According to MACE-MPA-0+D3(BJ) (machine-learned potential), SnGeSi2O8 (No. 156) (remark: without LO-TO splitting) has a highest Γ-point phonon frequency of 1134 cm⁻¹.
According to DFT (r2SCAN), wurtzite GaAs (P63mc) (+1.5% uniaxial strain along [0001]) (remark: without LO-TO splitting) has a highest Γ-point phonon frequency of 269 cm⁻¹. In experiments on GaAs (P63mc), the highest zone-centre phonon is 267 cm⁻¹ (nanostructure, Raman scattering at room temperature).
At the DFT-PBE level, TiGe3O8 (No. 71) (in the TiSi3O8 lattice) (remark: without LO-TO splitting) shows a highest Γ-point phonon frequency of 958 cm⁻¹.
According to DFT-PBEsol, BaPd2Sb2 (P4/mmm) (on the lattice of BaPd2As2) (remark: without LO-TO splitting) has a highest Γ-point phonon frequency of 260 cm⁻¹.
According to DFT-PBE, Cu2NiSn (F-43m) (remark: without LO-TO splitting) has a highest Γ-point phonon frequency of 195 cm⁻¹.
At the MACE-MPA-0 (machine-learned potential) level, InScO3 (No. 161) (remark: without LO-TO splitting) shows a highest Γ-point phonon frequency of 606 cm⁻¹.
At the PET-OMAD-S (machine-learned potential) level, Na2SiMoO6 (R-3) (remark: without LO-TO splitting) shows a highest Γ-point phonon frequency of 920 cm⁻¹.
According to PET-OMat-S (machine-learned potential), InAlAsP (No. 25) (remark: without LO-TO splitting) has a highest Γ-point phonon frequency of 384 cm⁻¹.
According to DFT-PBEsol, orthorhombic BaTiO3 (+0.75% [001] uniaxial strain) (remark: without LO-TO splitting) has a highest Γ-point phonon frequency of 529 cm⁻¹. In experiments on unstrained BaTiO3 (Amm2), the highest zone-centre phonon is 532 cm⁻¹ (Raman scattering).
According to DFT-PBEsol, B2 MgAu (No. 221) (remark: without LO-TO splitting) has a highest Γ-point phonon frequency of 206 cm⁻¹.
At the DFT-PBE level, tetragonal PbTiO3 (P4mm) (remark: without LO-TO splitting) shows a highest Γ-point phonon frequency of 750 cm⁻¹. In experiments on it, the highest zone-centre phonon is 626.8 cm⁻¹ (tetragonal perovskite, ceramic, 300 K, unpolarised Raman).
According to PET-OMat-S (machine-learned potential), W4NbC5 (No. 139) (remark: without LO-TO splitting) has a highest Γ-point phonon frequency of 645 cm⁻¹.
According to GFN1-xTB (tight binding), a nanosheet of ZrSe2 (remark: without LO-TO splitting) has a highest Γ-point phonon frequency of 208 cm⁻¹.
At the r²SCAN+D3(BJ) level, S (No. 154) (biaxially strained by +0.75% in the (0001) plane) (remark: without LO-TO splitting) shows a highest Γ-point phonon frequency of 508 cm⁻¹. In experiments on unstrained S (Fddd), the highest zone-centre phonon is 476.8 cm⁻¹ (vibrational spectroscopy below 20 K).
According to DFT-PBE, GaAlP2 (P-4m2) (-1% biaxial strain in the (001) plane) (remark: without LO-TO splitting) has a highest Γ-point phonon frequency of 428 cm⁻¹.
According to PET-MAD-S 1.6+D3(BJ) (machine-learned potential), Ruddlesden-Popper Sr2TiO4 (No. 139) (remark: without LO-TO splitting) has a highest Γ-point phonon frequency of 571 cm⁻¹. In experiments on Sr2TiO4 (I4/mmm), the highest zone-centre phonon is 578 cm⁻¹ (powder, Raman).